Calculated properties

r2SCAN run on LiZnIn2P3 (space group I-4m2) finished: volume = 21 Å³ per atom
HSE06 run on tetragonal RbFeF4 (space group #123) finished: computed band gap = 4.9 eV
r2SCAN run on BaMn3O4 (space group I-42m) finished: density = 5.25 g/cm³, energy above competing phases = 94 meV/atom, cohesive energy = 4.96 eV/atom
r²SCAN+rVV10 run on CsRb2KS4 (space group C2) finished: formation energy = -1.1 eV per atom
rev-vdW-DF2 run on monoclinic GeICl2 (space group #12) finished: density = 3.15 g/cm³, energy above competing phases = 66 meV/atom
PBE run on cubic Ba2TmNbO6 (space group #225) finished: volume = 15 Å³ per atom
r²SCAN+U run on spinel NiFeAlO4 (space group #74) finished: volume = 10 Å³ per atom
HSE06 run on tetragonal LaOCl finished: volume = 20 Å³ per atom [observed: volume 19.46 Å³/atom (diffraction)]
HSE06 run on monoclinic MgIO4(IO3) (space group #5) finished: computed band gap = 2.5 eV
r²SCAN+rVV10 run on hexagonal SrGdAu2Sb2 (space group #194) (remark: the magnetic order is undecided) finished: net magnetic moment = 0.0 μB per atom
r2SCAN run on CsCl-type PtAl finished: density = 12.79 g/cm³, energy above competing phases = 126 meV/atom, cohesive energy = 5.62 eV/atom, states at Fermi level = 0.31 per eV per atom [observed: PtAl (P213): density 12.8 g/cm³ (X-ray)]
r²SCAN with independent particles and HSE06's gap run on monoclinic CsLiCd3O4 (space group #8), gap: HSE06, wavelength: 450, thickness: 500 finished: spread of the onset of absorption between polarisations = 0.31 eV, absorption coefficient at 450 nm = 8.10 per μm, limiting solar efficiency of a film 500 nm thick = 23.6 %, electronic permittivity by independent particles = 4.26
r2SCAN run on La5NiPb3 (space group P63/mcm) finished: net magnetic moment = 0.1 μB per atom
HSEsol run on trigonal Ba2H3I (space group #164) finished: net magnetic moment = 0.0 μB per atom
r²SCAN+U run on rhombohedral Bi2MgFeO6 (space group #146) finished: volume = 13 Å³ per atom
r2SCAN run on orthorhombic LiCaH3 (space group #62) finished: computed least direct gap = 3.26 eV